DFT results

With DFT (PBEsol), we obtain for TaNb3O8 [Cmmm] a mean atomic volume of 11.7 Å^3/atom.
With DFT (PBE), we obtain for KLaO2 [R-3m, rhombohedral] (+2.4% biaxial strain in the (10-10) plane) a calculated band-gap energy of 3.67 eV.
Calculations on Pb4SeTe3 [C2/m] with DFT-LDA yield a mean atomic volume of 31.6 Å^3/atom.
Calculations on NaFeSn2O6 [C2/c] (-1.6% biaxial strain in the (001) plane) with LAK (remark: not the ground state) yield a magnetic moment of 0.50 μB per atom.
With DFT (PBEsol), we obtain for CuO [P4_2/mmc, tetragonal] a Debye temperature ΘD from the average sound velocity of 298.8 K. In the lab, CuO (C2/c) shows a Debye temperature of 390 K (calorimetric, low-temperature heat capacity).
With HSE06@PBE, we obtain for LiBiHf2O6 [C2/m, monoclinic] (+1.6% biaxial strain in the (001) plane, other dimensions held) a calculated minimum direct band gap of 4.410 eV.
With MACE-MPA-0 (machine-learned potential), we obtain for Cu2GaInO4 [P-3m1, trigonal] a K0 of 129 GPa.
Calculations on TaZrSi2 [R-3m, rhombohedral] (+2% biaxial strain in the (0001) plane) with r2SCAN meta-GGA yield a density of states at the Fermi level of 0.539 states/eV per atom, a strain energy of 6.856 meV per atom and a direction-averaged in-plane stress σip (positive for tension) of 2.900 GPa.
Calculations on BaNi4In12 [Im-3, cubic] with DFT (PBE) yield a maximum site-projected spin moment of 0.000 Bohr magnetons.
Calculations on B12PbSn [P4/mmm, tetragonal] (at 6 GPa) with DFT (PBE) (remark: doubtful) yield a harmonic average of the effective mass of holes over crystal directions of 0.407 m0.
Calculations on 3C-SiC (-2% biaxial strain in the (001) plane) with EDIP (force field) yield a strain energy of 11.95 meV per atom and a direction-averaged in-plane stress σip (positive for tension) of -9.508 GPa.
Calculations on half-Heusler TaFeSb (-1.5% uniaxial strain along [110]) with CHGNet 0.3.0 (machine-learned potential) yield a strain energy of 0.231 meV per atom and a longitudinal stress in uniaxial tension (+) or compression (−) of -0.257 GPa.